Simulation summary

Task: estimate the rev-vdW-DF2 result for Ge2NBr (Pmn2_1, orthorhombic).
Answer: V/N 19.3 Å³/atom

Q: What does AM05 give for BaYAs (I4/mmm)?
A: The V/N is 27.4 Å³/atom.

Task: estimate the PET-MAD-S 1.6 (machine-learned potential) result for Sc5Al3N8 (P-6m2, hexagonal) (P-6m2 chemical order, 75% hetero-pairs).
Answer: V/N 12.1 Å³/atom

Task: estimate the PBE+D3(BJ) result for PtSn2S6 (P-3m1, trigonal).
Answer: V/N 20.8 Å³/atom

Q: What does PBE+D3(BJ) give for VPtSe2Te2 (P2/m)?
A: The V/N is 22.6 Å³/atom.

Q: What does MACE-MPA-0 (machine-learned potential) give for TiSi5C6 (P3m1, trigonal)?
A: The V/N is 11.0 Å³/atom.

Task: estimate the r2SCAN result for Si2GeO6 (C222, orthorhombic) ((001) plane strained biaxially by -2%).
Answer: V/N 14.3 Å³/atom

Task: estimate the PBE result for HfGe2SiO8 (P3, trigonal) ((0001) plane strained biaxially by +1.2%).
Answer: V/N 20.3 Å³/atom

Q: What does rigid-ion Morse (force field) give for Mg2ZnO3 (P3m1)?
A: The V/N is 11.9 Å³/atom.

Q: What does PET-OMat-S (machine-learned potential) give for Mn2IrCo (C2/m) (at 5 GPa) (remark: not the ground state)?
A: The V/N is 11.4 Å³/atom.

Task: estimate the SevenNet-l3i5 (machine-learned potential) result for CuV2Se4 (Fd-3m, cubic).
Answer: V/N 20.0 Å³/atom

In experiments on CaGa2S4 (P21/c), the volume is 22.55 Å³/atom (270 K, diffraction).
Q: What does PBEsol give for CaGa2S4 (Cccm)?
A: The V/N is 21.5 Å³/atom.

Q: What does PBE give for SrPbRu2O6 (P4/mmm, tetragonal)?
A: The V/N is 12.6 Å³/atom.

Task: estimate the PBE result for Ga2AlSb3 (Imm2, orthorhombic) ((001) plane strained biaxially by +3.6%).
Answer: V/N 31.3 Å³/atom

Task: estimate the PBE result for Ta2NbN3 (P-6m2).
Answer: V/N 10.9 Å³/atom

Task: estimate the PET-MAD-S 1.6 (machine-learned potential) result for ZrTa2C3 (C2/c, monoclinic).
Answer: V/N 11.7 Å³/atom